Task: estimate the DFT-PBE result for Sr$_{3}$HfPb$_{2}$O$_{9}$ (strontium hafnium lead oxide) in Cmmm, No. 65 (remark: doubtful: it includes the strain energy of another functional's geometry).
Answer: formation energy from the elements -2.16 eV/atom

Q: What does PET-OMat-S (machine-learned potential) give for HfTa$_{2}$Mo$_{3}$C$_{6}$ (hafnium tantalum molybdenum carbide) in Pm, No. 6?
A: The Hill-averaged shear modulus G$_{H}$ is 143.2 GPa and the E$_{VRH}$ is 369.3 GPa.

Q: What does MACE-MPA-0+D3(BJ) (machine-learned potential) give for SnAl$_{2}$HfO$_{6}$ (tin aluminum hafnium oxide) in P4/mmm, No. 123?
A: The lowest optical phonon frequency at Γ (imaginary shown as negative) is -172.9 1/cm.

Q: What does DFT-PBEsol give for CaLiBi intermetallic in P4/nmm, No. 129?
A: The computed E$_{g}$ is 0.68 eV.

Measurements on Te (P3221) find a shear modulus of 16.7 GPa (polycrystal, 298 K), a Young's modulus of 41 GPa, a C11 of 32.57 GPa (trigonal, single crystal, 298 K), a C12 of 9 GPa (single crystal, 293 K, ultrasonic), a C13 of 25.7 GPa (single crystal) and a C33 of 71.7 GPa (single crystal).
Task: estimate the PBE+D3(BJ) result for tellurium-I.
Answer: Hill-averaged shear modulus G$_{H}$ 23.95 GPa, E$_{VRH}$ 58.91 GPa, elastic stiffness coefficient c$_{11}$ 54.67 GPa, elastic stiffness coefficient c$_{12}$ 12.08 GPa, elastic stiffness coefficient c$_{13}$ 33.33 GPa and elastic stiffness coefficient c$_{33}$ 87.06 GPa

Task: estimate the DFT-PBEsol result for BaSrHf2O6 in Fm-3m.
Answer: energy relative to the P4/mmm ordering with 33% unlike pairs 3.790 meV per atom

Task: estimate the PET-MAD-S 1.6+D3(BJ) (machine-learned potential) result for K2ClBr in P4/mmm.
Answer: atomic volume 32.7 Å^3/atom

Experiment gives unstrained CdZnSe2 (alloy, F-43m) a band gap of 2.1 eV (experimental value quoted from Adachi's 2009 compilation).
Task: estimate the PBE0@PBE result for CdZnSe2 in P3m1 (+0.5% uniaxial strain along [0001]).
Answer: computed direct gap E$_{g}$,dir 2.306 eV

In experiments on CaFe2As2 (I4/mmm), a = 3.874, c = 11.664 Å (tetragonal ThCr2Si2-type, 300 K, diffraction).
Task: estimate the DFT-PBEsol result for collapsed tetragonal calcium iron arsenide.
Answer: unit cell dimension a 3.936 Å, cell length c 10.20 Å, mass per unit volume 6.341 g/cc, mean distance to the closest neighbouring atom 2.448 Å, d$_{min}$(As–first shell) 2.282 Å and distance from arsenic to the furthest atom in its first coordination sphere 2.282 Å

Task: estimate the PBE+D3 result for InGaAlSb$_{3}$ (indium gallium aluminum antimonide) in Imm2, No. 44 (-0.5% [001] uniaxial strain).
Answer: atomic volume 31.6 Å^3/atom

Q: What does DFT-PBEsol give for Sc$_{3}$GaN$_{4}$ (scandium gallium nitride) in P3m1, No. 156 (with the lattice vectors of In$_{3}$GaN$_{4}$)?
A: The computed direct gap E$_{g}$,dir is 2.181 eV.

Q: What does PET-OMAD-S (machine-learned potential) give for cubic GaAgCs2F6 in Fm-3m?
A: The bulk elastic modulus is 49 GPa.

Task: estimate the AM05 result for rock-salt VO in Fm-3m (remark: not the ground state; doubtful).
Answer: electronic density of states near the Fermi level (within about 0.2 eV) 1.159 states/eV per atom and mean magnitude of the group velocity on the Fermi surface 4.468 10⁵ m/s

Q: What does DFT-PBEsol give for AgNaClBr in P3m1, No. 156 (with the lattice vectors of AgCuClBr)?
A: The computed E$_{g}$ is 1.87 eV.

Q: What does DFT-r2SCAN give for Ni$_{6}$MoSi$_{6}$ (nickel molybdenum silicide) in P6/mmm, No. 191?
A: The atomic volume is 11.6 Å^3/atom.

Q: What does DFT (LDA) give for a nanosheet of GaSbSe$_{3}$ (remark: doubtful)?
A: The electronic density of states near the Fermi level (within about 0.2 eV) is 0.255 states/eV per atom.

Task: estimate the MS2 result for a nanosheet of WSeTe (in-plane ε$_{xx}$ = ε$_{yy}$ = +1%).
Answer: strain-induced change in total energy 2.608 meV per atom and average in-plane stress σ$_{2D}$ (+ tensile, − compressive) 1.283 N/m

Q: What does PBE+D3(BJ) give for Bi$_{4}$O$_{4}$Cl$_{3}$Br in Amm2, No. 38 (+1.5% (001) biaxial strain)?
A: The electron band mass is 0.39 m_e.

Q: What does DFT-PBEsol give for Cd$_{4}$SSe$_{3}$ in Cm, No. 8?
A: The computed E$_{g}$ is 0.61 eV.

Q: What does DFT-PBE give for TiSO$_{5}$ in Pnma, No. 62 (sheared by +4.5% between the [100] and [001] axes)?
A: The computed direct gap E$_{g}$,dir is 2.173 eV.

Q: What does DFT-PBE give for SrNbO$_{3}$ (strontium niobium oxide) in I4/mcm, No. 140?
A: The electronic density of states near the Fermi level (within about 0.2 eV) is 0.256 states/eV per atom.

Task: estimate the PET-OMat-S (machine-learned potential) result for Sn$_{3}$GeSi in R3m, No. 160.
Answer: atomic volume 30.5 Å^3/atom

Q: What does DFT-r2SCAN give for orthorhombic dicobalt phosphide (remark: doubtful)?
A: The electronic density of states near the Fermi level (within about 0.4 eV) is 0.881 states/eV per atom.

Task: estimate the DFT-PBEsol result for TaNbMo2 in Imm2.
Answer: formation energy from the elements -0.15 eV/atom